Calculated properties

Task: estimate the HSE03 result for intermetallic MgYInCu [F-43m] (at the lattice parameters of MgYAgCu).
Answer: computed Eg 0.0 eV

Task: estimate the HSE06 result for fluorite-type BaBr2.
Answer: computed Eg 5.7 eV

Task: estimate the HSE06 result for C2 Co4 Cu1 Fe1 Sc2 [I4/mmm] (under 2 GPa pressure).
Answer: computed Eg 0.0 eV

Q: What does LDA give for hexagonal BN (under 4 GPa pressure)?
A: The computed Eg is 3.9 eV.
In the lab, BN (hexagonal, P63/mmc) at ambient pressure shows a band gap of 6.4 eV (approximate).

Task: estimate the SCAN result for intermetallic Ti4TaRu3Al2 [P4mm].
Answer: computed Eg 0.0 eV

Q: What does vdW-DF-cx give for V2MoRe [F-43m] (on the lattice of V2MoCr)?
A: The computed Eg is 0.0 eV.

Task: estimate the mBEEF result for Nb3Cu [Cmmm].
Answer: computed Eg 0.0 eV

Q: What does LDA give for cubic ZnS (under biaxial strain of -0.8% in the (110) plane)?
A: The computed Eg is 1.9 eV.
When unstrained ZnS (zincblende, F-43m) is measured, the band gap is 3.8 eV (direct).

Q: What does HSEsol give for Ge3 S2 Se3 Sn2 [R3m] (uniaxial strain ∥ [0001]: -1.5%)?
A: The computed Eg is 0.3 eV.

Q: What does HSE06 give for the magnesium cadmium telluride Mg3CdTe4 [P-43m]?
A: The computed Eg is 2.7 eV.
Experimentally, Mg3CdTe4 (alloy, F-43m) has a band gap of 2.8 eV (film).

Q: What does r2SCAN+rVV10+SOC give for the strontium lead telluride SrPb5Te6 [C2/m]?
A: The computed Eg is 0.6 eV.

Task: estimate the DD-RSH-CAM result for the calcium zinc oxide Ca3ZnO4 [Cmmm] (uniaxial strain ∥ [001]: -0.8%).
Answer: computed Eg 6.1 eV

Q: What does r2SCAN give for the tin germanide SnGe [P3m1] (+1.5% biaxial (11-20) strain at constant perpendicular cell length)?
A: The computed Eg is 0.0 eV.

Q: What does HSE06+D3(BJ) give for Ta2CSeS [Cm]?
A: The computed Eg is 0.0 eV.

Q: What does PBEsol give for intermetallic Mg3Sc6HfTi2 [Cmmm] (remark: doubtful: it relaxed to a cell whose proportions differ from the given one's by over 8%)?
A: The computed Eg is 0.0 eV.

Q: What does revM11 give for P2 Se1 [P2_1/m] (under biaxial strain of +1.5% in the (001) plane)?
A: The computed Eg is 4.3 eV.